{"formula": "BiGa2SbO8", "sg": "Cmmm", "xc": "r²SCAN", "remark": "without LO-TO splitting", "highest optical phonon frequency at Γ [cm-1]": 760}
{"formula": "Ti4ZnC2Sb", "sg": "P-6m2", "xc": "PBEsol", "remark": "without LO-TO splitting", "highest optical phonon frequency at Γ [cm-1]": 631}
{"formula": "chalcopyrite ZnGeAs2", "sg": "I-42d", "xc": "PBEsol", "remark": "without LO-TO splitting", "highest optical phonon frequency at Γ [cm-1]": 268, "experiment": "highest zone-centre phonon 276 cm⁻¹ (room-temperature micro-Raman)"}
{"formula": "ordered Mg0.2Cd0.8Se", "sg": "I-4m2", "xc": "PBEsol", "remark": "without LO-TO splitting", "highest optical phonon frequency at Γ [cm-1]": 295}
{"formula": "CuPtWTi", "sg": "Pmmm", "xc": "PBEsol", "remark": "without LO-TO splitting", "highest optical phonon frequency at Γ [cm-1]": 287}
{"formula": "ZnFeZr2", "sg": "P4/mmm", "xc": "HSE06", "remark": "doubtful: the run may have ended in a false, metastable or unconverged electronic or spin state; without LO-TO splitting", "highest optical phonon frequency at Γ [cm-1]": 186}
{"formula": "Ti2Se", "sg": "P63/mmc", "case": "under biaxial strain of -1.2% in the (0001) plane", "xc": "r²SCAN", "remark": "without LO-TO splitting", "highest optical phonon frequency at Γ [cm-1]": 337}
{"formula": "ordered Cs0.5Na0.5S", "sg": "Imm2", "xc": "PBEsol", "remark": "without LO-TO splitting", "highest optical phonon frequency at Γ [cm-1]": 476}